DFT results

## CdSnSeTe [#160]
LDA results
incompressibility: 59 GPa

## AlB2-type tungsten diboride [#191]
PBEsol results
incompressibility: 341 GPa
measured: WB2 (P63/mmc): bulk modulus = 349 GPa (powder, ultrasonic)